{"compound": "Nb4Ir4Ga2BiSb", "space_group": "I-4", "system": "+6.75% shear strain between [110] and [001]", "method": "r²SCAN", "remark": "doubtful", "electron effective mass [electron masses]": 0.28}
{"compound": "HfTaW6S12Se4", "space_group": "Imm2", "system": "at 0.5 GPa", "method": "rVV10", "density of states within about 0.4 eV of the Fermi level [states/eV per atom]": 0.204}
{"compound": "BeAg2SnTe3S", "space_group": "P1", "method": "r2SCANh", "calculated band gap [eV]": 1.32}
{"compound": "Pb2CdSnS4", "space_group": "P4mm", "system": "+1.5% biaxial strain in the (001) plane", "method": "BEEF-vdW", "remark": "doubtful: the gap is so narrow that the bands may be crossed or inverted", "calculated smallest direct gap [eV]": 0.311}
{"compound": "Pb6SSe4Te", "space_group": "P3m1", "system": "-1.2% biaxial strain in the (0001) plane", "method": "HSE06", "volume [Å³ per atom]": 29.3}
{"compound": "BaTa2O6", "space_group": "C2/m", "method": "vdW-DF-C09", "electron effective mass [electron masses]": 1.04}
{"compound": "YTaN2", "space_group": "P3m1", "system": "P3m1 order with 38% unlike pairs", "method": "MACE-MPA-0 (machine-learned potential)", "shear modulus (Hill average) [GPa]": 130.8, "Young's modulus (Hill average) [GPa]": 335.3, "highest zone-centre vibration of the computed cell [cm⁻¹]": 611.7, "energy relative to the P63/mmc order [meV/atom]": 88.81, "Poisson's ratio (Hill average)": 0.281, "longitudinal speed of sound in a polycrystal [km/s]": 6.519}
{"compound": "Ti5C4N", "space_group": "Immm", "system": "+2.25% biaxial strain in the (010) plane, other dimensions held", "method": "MACE-MPA-0 (machine-learned potential)", "energy relative to the unstrained cell [meV/atom]": 21.12, "mean in-plane stress, positive in tension [GPa]": 13.94}
{"compound": "Na2SiMoN4", "space_group": "I-4", "method": "AM05", "calculated band gap [eV]": 2.39}
{"compound": "YOBr", "space_group": "P4/nmm", "system": "on the lattice of SbOBr", "method": "rev-vdW-DF2", "electron effective mass [electron masses]": 0.68}
{"compound": "MnCoSi", "space_group": "I4mm", "method": "PBEsol+DMFT", "largest lasting moment of a d shell in the paramagnet [μB]": 1.820, "largest instantaneous moment of a d shell [μB]": 2.535}
{"compound": "CuF2", "space_group": "P42/mnm", "method": "HSE06", "remark": "not the ground state", "calculated band gap [eV]": 3.90}
{"compound": "Y3ScO6", "space_group": "R-3", "system": "+3% uniaxial strain along [0001]", "method": "TPSSh", "calculated band gap [eV]": 5.51}
{"compound": "LuBiSi2O7", "space_group": "C2", "method": "rVV10", "hole mass (harmonic mean over directions) [m_e]": 1.262}
{"compound": "LuAlH6", "space_group": "R-3m", "system": "at 4 GPa", "method": "LDA", "remark": "doubtful", "hole mass (harmonic mean over directions) [m_e]": 0.355}
{"compound": "Ti4CoCu8Al3", "space_group": "P4/mmm", "system": "at 16 GPa", "method": "optB88-vdW", "density of states within about 0.4 eV of the Fermi level [states/eV per atom]": 0.754, "spin polarisation near the Fermi level [%]": -10.41, "largest spin moment on one atom [μB]": 1.090}
{"compound": "brownmillerite Ba2In2O5", "method": "r2SCANh", "calculated smallest direct gap [eV]": 2.088, "median energy of the optical transitions [eV]": 9.103, "experimental value": "optical gap = 2.94 eV (at an unstated temperature, by diffuse reflectance spectroscopy, on a polycrystal)"}
{"compound": "GeSi5", "space_group": "P-3m1", "system": "+2% uniaxial strain along [0001]", "method": "GLLB-SC", "hole mass (harmonic mean over directions) [m_e]": 0.205}
{"compound": "Fe5SnAl4", "space_group": "P4/mmm", "system": "on the lattice of Fe5GaAl4", "method": "GGA-PBEsol", "remark": "doubtful", "magnetocrystalline anisotropy (positive for an easy axis) [meV/atom]": 0.014, "magnetocrystalline anisotropy per volume (positive for an easy axis) [MJ/m³]": 0.188}
{"compound": "In2GaPSb2", "space_group": "I-4m2", "method": "GGA-PBEsol", "shear modulus (Hill average) [GPa]": 26.74, "Young's modulus (Hill average) [GPa]": 68.50, "elastic constant C11 [GPa]": 92.52, "elastic constant C12 [GPa]": 23.56, "elastic constant C13 [GPa]": 39.76, "elastic constant C33 [GPa]": 77.39}
{"compound": "Ga2Te2ClBr", "space_group": "Cm", "system": "on the lattice of Al2Te2ClBr", "method": "LDA", "hole mass (harmonic mean over directions) [m_e]": 0.394}
{"compound": "Sc3Pt2Ga", "space_group": "Immm", "system": "-0.5% biaxial strain in the (010) plane", "method": "r²SCAN", "volume [Å³ per atom]": 18.7}
{"compound": "K3CrO8", "space_group": "I-42m", "method": "vdW-DF2", "largest spin moment on one atom [μB]": 1.112}
{"compound": "TaW2Mo8", "space_group": "C2/m", "method": "EAM (force field)", "lowest optical phonon at the zone centre (negative if imaginary) [cm⁻¹]": 126.5}